ZrTi2CuGa2 (I4/mmm) | HSE | DOS near E$_{F}$ (about ±0.4 eV): 0.606 states/eV per atom
GaAl$_{2}$As$_{2}$P (No. 8) | SCAN | cell volume per atom: 22.0 Å^3/atom
TiHfTaGe6 (P2) | SevenNet-0 (machine-learned potential) | E$_{form}$: -0.40 eV per atom
8H-zinc sulphide, +0.8% (11-20) biaxial strain | r²SCAN | cell volume per atom: 19.8 Å^3/atom [experiment: unstrained ZnS (8-layer polytype, P63mc): volume = 19.71 Å³/atom (diffraction)]